Calculations on PdTe2 (palladium ditelluride) (#58) with GGA-PBEsol yield a total EPC strength λ of 0.742 and an electron mean free path (EMFP) at room temperature of 3.873 nm. Experiment gives PdTe2 (P-3m1) an electron–phonon coupling constant of 0.59 (polycrystal, by McMillan's formula, McMillan formula with mu* = 0.13).

With WC, we obtain for Hf4RhZn (P4/mmm) (+1% biaxial strain in the (001) plane) an electronic DOS in a window of about ±0.2 eV centered on the Fermi energy of 0.619 states/eV per atom.

With DFT-LDA, we obtain for NaTi2BiO6 (#146) a theoretical energy band gap of 2.57 eV. Experiment gives Bi0.5Na0.5TiO3 (rhombohedral perovskite, R3c) a band gap of 3.07 eV (powder, UV-vis absorption).

With r2SCAN+D3(BJ), we obtain for CaClI (#12) (1.5 GPa) a softest optical mode frequency at q = 0 (negative if unstable) of 43.13 cm^-1.

Calculations on SrNi2Si2N (#139) with PBEsol+DMFT yield a theoretical energy band gap of 0.00 eV.

With HISS+SOC, we obtain for ordered Ga0.75Al0.25As0.25Sb0.25P0.5 (#25) a maximum zone-centre phonon frequency ω_max of the modelled cell of 419.4 cm^-1 and a mixing energy relative to Ga3AlAsSb3 and Ga3AlAsP3 in the Pmm2 structure of 31.91 meV per atom.

With DFT-LDA, we obtain for RbNiSe2 (#119) an electronic DOS in a window of about ±0.2 eV centered on the Fermi energy of 0.700 states/eV per atom and an average band velocity magnitude at EF of 3.974 10⁵ m/s.

With HSE, we obtain for NiZrF6 (Fm-3m) (+1.5% biaxial strain in the (001) plane) (remark: without LO-TO splitting) a highest-frequency Γ mode without LO–TO splitting of 649 cm^-1.

Calculations on YInS2 (#166) with PET-OMAD-S (machine-learned potential) (remark: without LO-TO splitting) yield a highest-frequency Γ mode without LO–TO splitting of 261 cm^-1.

Calculations on CsGaSe2-mC16 (at the lattice parameters of CsAlSe2) with r²SCAN yield an average nearest-neighbor distance of 2.759 angstrom and a ⟨d⟩ from the Ga site to its 4 NNs of 2.414 angstrom.

Calculations on WSSe (#187) ([1-100]–[0001] shear strain: +2.4%) with r2SCAN+D3(BJ) yield a theoretical direct band gap of 0.974 eV. As measured, WSSe (alloy, P63/mmc) has an optical gap of 1.77 eV (1 layer, micro-photoluminescence peak).

With BEEF-vdW, we obtain for ordered Mg0.5Hg1.5IrCu3 (#160) a volume per atom of 16.0 Å³ per atom.

Calculations on In3SbP2As2 (Amm2) (on the lattice of In3GaP2As2) with GGA-PBEsol yield a theoretical energy band gap of 0.00 eV.

With optB88-vdW, we obtain for 2H-WS2 (P63/mmc) (+6.75% shear strain between [0001] and [1-100]) a total energy per atom referenced to zero strain of 3.004 meV per atom and a shear stress of 0.458 GPa.

With HSE, we obtain for KB3S5 (#1) (under uniaxial strain of -2.4% in the [010] direction) a theoretical direct band gap of 3.546 eV, a total energy per atom referenced to zero strain of 5.283 meV per atom and a uniaxial stress (tension positive) of -3.351 GPa.

With r²SCAN, we obtain for ordered Mg0.5Zn0.5Te (#115) (under biaxial strain of -2.25% in the (001) plane, other dimensions fixed) a static relative permittivity of 8.5.

Calculations on Zr2PbGeS6Se2 (#8) with rVV10 yield a softest optical mode frequency at q = 0 (negative if unstable) of 25.77 cm^-1.

With GGA-PBEsol, we obtain for ordered InSe0.5S0.5 (#160) (at the lattice parameters of Y2SeS) a softest optical mode frequency at q = 0 (negative if unstable) of 81.45 cm^-1.

With r²SCAN, we obtain for ferroelectric lithium metaniobate (#161) (+1% (0001) biaxial strain) a unit-cell edge length a of 5.189 angstrom, a unit-cell edge length c of 13.81 angstrom, a volumetric mass density of 4.575 g/cm3, an average nearest-neighbor distance of 1.921 angstrom, a minimum distance from O to its nearest neighbors of 1.881 angstrom and a distance from O to its farthest first-shell neighbor of 2.249 angstrom. As measured, unstrained LiNbO3 (R3c) has a = 5.152, c = 13.834 Å (powder XRD). As measured, unstrained LiNbO3 (trigonal, R3c) has a density of 4.64 g/cm³ (X-ray density).

Calculations on PbRuTeO6 (#149) (2.5 GPa) with r²SCAN yield a softest optical mode frequency at q = 0 (negative if unstable) of 82.06 cm^-1.

Calculations on Hf2Ru (#123) with r²SCAN yield an electronic DOS in a window of about ±0.4 eV centered on the Fermi energy of 0.680 states/eV per atom.

With r²SCAN, we obtain for CdZnS2 (I-42d) a volumetric mass density of 4.511 g/cm3, an average nearest-neighbor distance of 2.391 angstrom, a unit-cell edge length a of 5.661 angstrom, a unit-cell edge length c of 11.12 angstrom and a ⟨d⟩ from the Cd site to its 4 NNs of 2.540 angstrom.

Calculations on RbYSe2 (#166) with GGA-PBEsol yield a volume per atom of 29.5 Å³ per atom.

With MACE-MPA-0 (machine-learned potential), we obtain for NbTiFe (#74) (remark: doubtful: it relaxed to a cell whose proportions differ from the given one's by over 8%) a softest optical mode frequency at q = 0 (negative if unstable) of 70.75 cm^-1.

With r²SCAN, we obtain for Hf4RhIn (#123) (under biaxial strain of +2.4% in the (001) plane, other dimensions fixed) (remark: without LO-TO splitting) a highest-frequency Γ mode without LO–TO splitting of 163 cm^-1.

With MACE-MPA-0 (machine-learned potential), we obtain for LaNi2SbC (#63) a volume per atom of 17.1 Å³ per atom.

With DFT-LDA, we obtain for LaYTl2Te3S (#6) (remark: doubtful: it includes the strain energy of another functional's geometry) a mixing energy relative to LaYTl2S4 and LaYTl2Te4 in the P2/m structure of 20.59 meV per atom.

With r²SCAN, we obtain for NbOCl2Br (#12) (2 GPa) a theoretical direct band gap of 2.457 eV.

Calculations on D03 Fe3Ga with DFT-LDA yield an electronic DOS in a window of about ±0.2 eV centered on the Fermi energy of 0.930 states/eV per atom, an average band velocity magnitude at EF of 2.191 10⁵ m/s, a spin polarization near the Fermi level of -11.47 % and a highest spin moment of any atom of 2.316 μ_B. Experimentally, it has an ordered moment of 1.5 μB (for Fe, 298 K, site A).

Calculations on ordered Zr0.25Ti0.75Si (#6) with SevenNet-l3i5 (machine-learned potential) yield an enthalpy of formation of -0.80 eV per atom.

With HSE06+D3(BJ), we obtain for TaMoS3Te (P3m1) (+2% biaxial strain in the (0001) plane, other dimensions held) a total magnetic moment per atom of 0.14 μB per atom.

With GGA-PBEsol, we obtain for ordered Ga0.375Al0.625P (#160) a softest optical mode frequency at q = 0 (negative if unstable) of 42.88 cm^-1, a directionally averaged lattice thermal conductivity κL at room temperature of 38.39 W/m·K, a κL perpendicular to c at room temperature of 44.28 W/m·K, a κph ∥ c at room temperature of 26.60 W/m·K and an average lattice thermal conductivity of the isotopically pure crystal at room temperature of 39.15 W/m·K.